2H-aluminium nitride, +1% biaxial strain in the (0001) plane by MEAM (force field) => volume per atom 10.5 Å3/atom; vs measured: unstrained AlN (P63mc): volume 10.43 Å³/atom (diffraction)
WMo2N3 (P6_3/mmc, #194), at 7.5 GPa by DFT (PBE) => volume per atom 9.9 Å3/atom
TlSe (P63/mmc), -0.5% biaxial strain in the (0001) plane by DFT (PBE) => volume per atom 33.9 Å3/atom; vs measured: unstrained TlSe (I4/mcm): volume 28.02 Å³/atom (diffraction)
Hf2Ti3N5 (I4/mmm, #139), +0.75% uniaxial strain along [100] by PET-MAD-S 1.6 (machine-learned potential) => volume per atom 10.5 Å3/atom